DFT results

At the PBE0 level, zircon-type neodymium vanadate (on the r2SCAN structure) (remark: 4f levels left out) shows a theoretical minimum direct energy gap of 5.29 eV. When it is measured, the optical gap is 3.72 eV (at room temperature, by reflectance and optical absorption, on a single crystal).
According to HSE06, orthorhombic perovskite scandium aluminate has a modulus of elasticity in shear (isotropic) of 131 GPa, an E (polycrystalline average) of 330 GPa, an isotropic Poisson's ratio of 0.259, an elastic constant C11 of 466 GPa, an elastic constant C12 of 160 GPa and an elastic constant C13 of 139 GPa. Experimentally, it has a shear modulus of 140 GPa (perovskite, isotropic aggregate value).
At the HSE06 level, TlAsSe₂ (No. 14) (remark: it relaxed far from the starting structure) shows a theoretical band-gap energy of 1.80 eV.
At the r2SCAN0 level, CdSmCsSe₃ (No. 63) (on the r2SCAN+rVV10 structure) (remark: 4f levels left out) shows a theoretical band-gap energy of 3.98 eV. Experimentally, it has a band gap of 2.47 eV (single crystal, (010) face).
At the r2SCAN+D4 level, RuB2-type osmium diboride shows an E_form of -0.24 eV/atom.
According to revPBE, 8H hexagonal perovskite Ta₃Ba₄LiO₁₂ has a unit cell dimension a of 5.883 Å and a unit-cell edge length c of 19.455 Å. As measured, Ta3Ba4LiO12 (P63mc) has a = 5.802, c = 19.085 Å (diffraction).
According to optB88-vdW, VCuRb₂S₄ (No. 70) has an E_form of -1.16 eV/atom.
At the HISS level, β-Ga2O3 (C2/m) (on the r2SCAN structure) shows a theoretical minimum direct energy gap of 5.34 eV. Experimentally, Ga2O3 (C2/m) has a smallest direct gap of 4.76 eV (β, monoclinic).